Calculated properties

We ran PET-OMat (a learned potential that was trained on PBE), at its own relaxed structure and not DFT's on TaPt3 in P21/m, monoclinic and found that its ΔHf is -0.73 eV per atom.

We ran DFT-r2SCAN on KInSe2 in C2/c and found that its ΔHf is -1.11 eV per atom.

We ran DFT-PBEsol on Ba2BiInS5 in Cmc21, orthorhombic and found that its lattice constant a is 4.146 Å, its b lattice parameter is 18.164 Å and its lattice parameter c is 12.661 Å. Measurements on it find a = 4.253, b = 18.252, c = 12.685 Å (293 K, diffraction, on the paper's own axes).

When huntite-type GdFe3(BO3)4 is calculated with HSEsol, the G (polycrystalline average) is 60.2 GPa, the orientation-averaged Young's modulus is 164 GPa, the isotropic Poisson ratio ν is 0.358, the C11 is 356 GPa, the C12 is 204 GPa and the C13 is 119 GPa.

We ran r2SCAN with independent particles and HSE06's gap, where absorption reaches 1 per μm on perite (PbBiO2Cl) (geometry optimized with r2SCAN) and found that its calculated optical band gap is 3.21 eV. When PbBiO2Cl (Cmcm) is measured, the optical gap is 2.45 eV (at an unstated temperature, by diffuse reflectance, on a powder).

We ran HSE06+D3, Reuss's bound, as under hydrostatic pressure on MnSiO3 in P21/c (remark: D3 may have made this false; near a switch in D3) and found that its bulk elastic modulus is 88 GPa. In experiments on MnSiO3 (P21/c), the bulk modulus is 102 GPa (clinopyroxene P21/c).

We ran DFT (LDA) on AlSb and found that its static dielectric constant ε0 is 13.1. Measurements on AlSb (F-43m) find a static permittivity of 11.21 (cubic).

We ran DFT (LDA) on cotunnite-type SrH2 in Pnma and found that its lattice constant a is 6.150 Å, its b lattice parameter is 3.761 Å and its lattice parameter c is 7.123 Å. Measurements on SrH2 (Pnma) find a = 6.361, b = 3.857, c = 7.303 Å (293 K, diffraction, on the paper's own axes).

We ran HSEsol on tetragonal Cd3P2 and found that its lattice constant a is 8.695 Å and its lattice parameter c is 12.211 Å. When Cd3P2 (P42/nmc) is measured, a = 8.76, c = 12.31 Å (tetragonal).

When Li2In2SiS6 in Cc, monoclinic is calculated with revPBE, the mean atomic volume is 24.1 Å3/atom. Measurements on Li2In2SiS6 (Cc) find a volume of 21.87 Å³/atom (296 K, diffraction).

We ran RPBE on K3GdF6 in P21/c, monoclinic and found that its net magnetic moment μ is 0.70 μB per atom.

We ran vdW-DF-cx on CoPS3 in C2/m, monoclinic and found that its net magnetic moment μ is 0.00 μB per atom.

We ran r2SCAN+D3 on Ba3V4O13 in C2/c, monoclinic and found that its calculated minimum direct band gap is 3.44 eV.

We ran DD-RSH-CAM with spin-orbit coupling on orthorhombic LaRhO3 (geometry optimized with r2SCAN) and found that its calculated minimum direct band gap is 2.57 eV. Experiment gives it a band gap of 1.6 eV (perovskite, approximate value).

We ran DFT-PBE on cubic Tl2O3 and found that its mean atomic volume is 15.6 Å3/atom. In the lab, it shows a volume of 14.61 Å³/atom (diffraction).

When AlTi4N3 in P63/mmc is calculated with AM05, the mean atomic volume is 11.0 Å3/atom. Experimentally, it has a volume of 11.33 Å³/atom (diffraction).

When Na3MoO4Cl in P4/nmm, tetragonal is calculated with DFT-r2SCAN, the lattice constant a is 7.456 Å and the lattice parameter c is 5.304 Å. Experimentally, it has a = 7.494, c = 5.341 Å (296 K, diffraction).

When zincblende BP is calculated with r2SCAN+D3, the mean atomic volume is 11.5 Å3/atom. As measured, it has a volume of 11.77 Å³/atom (diffraction).

We ran GLLB-SC on Ba2V2Te2O11 in P21/m, monoclinic (geometry optimized with r2SCAN) and found that its calculated bandgap is 4.71 eV.

We ran vdW-DF2 on Y3Fe5O12 in Ia-3d and found that its net magnetic moment μ is 0.25 μB per atom. Measurements on it find a saturation moment per atom of 0.248 μB (garnet, spontaneous moment extrapolated to 0 K).

When orthorhombic KClO4 (geometry optimized at the r²SCAN+rVV10 level) is calculated with DFT-r2SCAN (remark: of the electrons alone, at long wavelengths), the refractive index n is 1.50 and the optical birefringence is 0.00401. In experiments on it, the refractive index is 1.4717.

When HfRh in Pm-3m, cubic is calculated with revPBE, the spin magnetic moment of Rh is 0.00 μ_B.

We ran RPA on FeB-type YNi in Pnma, orthorhombic (geometry optimized with r2SCAN) and found that its ΔHf is -0.44 eV per atom.

When SrB4O7 in Pmn21, orthorhombic is calculated with B3LYP, the ΔHf is -2.81 eV per atom. Experimentally, it has a formation enthalpy of -3332.6 kJ/mol (orthorhombic, 298 K).

We ran DFT-r2SCAN on Tm2ZnS4 in Pnma, orthorhombic and found that its lattice constant a is 13.311 Å, its b lattice parameter is 7.748 Å and its lattice parameter c is 6.253 Å. As measured, it has a = 13.308, b = 7.769, c = 6.285 Å (diffraction, on the paper's own axes).

When rhombohedral SbI3 in R-3, rhombohedral is calculated with B3LYP (remark: it relaxed far from the starting structure), the mean atomic volume is 85.9 Å3/atom. As measured, SbI3 (R-3) has a volume of 42.20 Å³/atom (diffraction).

When monoclinic Sr2CaWO6 (geometry optimized with r2SCAN) is calculated with an optimally tuned hybrid with spin-orbit coupling, the calculated bandgap is 5.33 eV. When it is measured, the band gap is 3.51 eV (double perovskite, powder, optical gap quoted from earlier work).

When rocksalt AgBr is calculated with revPBE, the calculated bandgap is 0.85 eV. As measured, it has a band gap of 2.7 eV (indirect).

When ordoñezite (ZnSb2O6) is calculated with DFT-PBE, the mean atomic volume is 11.8 Å3/atom. In experiments on it, the volume is 11.19 Å³/atom (diffraction).

When wurtzite CdSe in P63mc (on the r2SCAN+rVV10 structure) is calculated with RPA, the cohesive energy is 2.42 eV per atom. Experiment gives it a cohesive energy of 484 kJ/mol (heats of formation).

We ran r2SCAN+D3 on alpha-BiB3O6 in C2, monoclinic and found that its static dielectric constant ε0 is 9.0. In experiments on BiB3O6 (C2), the static permittivity is 13.8 (α, single crystal, 298 K, eps33 component, constant stress, impedance method).

We ran revPBE on wolframite-type InTaO4 and found that its G (polycrystalline average) is 64.6 GPa, its orientation-averaged Young's modulus is 171 GPa, its isotropic Poisson ratio ν is 0.321, its C11 is 232 GPa, its C12 is 124 GPa and its C13 is 128 GPa.